Li2NiO2F (No. 71) | r²SCAN+U | volume: 8 Å³ per atom
AgSbS2 (Fdd2) | r²SCAN+rVV10 | volume: 22 Å³ per atom [observed: AgSbS2 (C2/c): volume = 23.17 Å³/atom (diffraction)]
RbPO3 (Cmc21) | PBE | volume: 19 Å³ per atom [observed: RbPO3 (P21/c): volume = 16.50 Å³/atom (diffraction)]
RbMnOF (No. 9) | r2SCAN | volume: 18 Å³ per atom
Rb2CoI4 (No. 11) | r²SCAN+U+rVV10 | volume: 42 Å³ per atom [observed: volume = 43.51 Å³/atom (diffraction)]
Cs4CrAgAs3 (No. 11) | r2SCAN | volume: 38 Å³ per atom
NbW8Mn (No. 160), without spin polarization | r2SCAN | volume: 16 Å³ per atom
Fe2MnSi (No. 123) | r2SCAN | volume: 12 Å³ per atom [observed: Fe2MnSi (Fm-3m): volume = 10.92 Å³/atom (diffraction)]
lithium platinate (No. 12) | r2SCAN | volume: 9 Å³ per atom
rutile palladium difluoride (No. 136) | PBE | volume: 15 Å³ per atom [observed: volume = 13.64 Å³/atom (diffraction)]
SrSnS3 (Pnma) | PBE | volume: 23 Å³ per atom
NbI2Br2 (No. 12) | r²SCAN+rVV10 | volume: 33 Å³ per atom
Ba2TaAg3P4 (P42/nnm) | r2SCAN | volume: 23 Å³ per atom
Sc4Hf6Co2Ni7 (No. 2) | r2SCAN | volume: 16 Å³ per atom
Cr2ReO6 (No. 136) | r²SCAN+rVV10 | volume: 10 Å³ per atom [observed: volume = 10.22 Å³/atom (diffraction)]
Th3SbN3F3 (No. 160) | r²SCAN+rVV10 | volume: 18 Å³ per atom
MnIrF6 (No. 148) | r2SCAN | volume: 12 Å³ per atom
ReFeAl4 (No. 22) | r2SCAN | volume: 14 Å³ per atom
Na2GeP2 (No. 72) | r2SCAN | volume: 23 Å³ per atom
Cu4TiS4 (No. 160), without spin polarization | r²SCAN+rVV10 | volume: 18 Å³ per atom
MnNiCuGe (No. 216) | r2SCAN | volume: 12 Å³ per atom
SrCuF4 (I4/mcm) | r2SCAN | volume: 14 Å³ per atom [observed: volume = 14.16 Å³/atom (diffraction)]
Ca3Si2B12 (No. 65) | r2SCAN | volume: 12 Å³ per atom
Mn2FeB2 (No. 127) | r2SCAN | volume: 9 Å³ per atom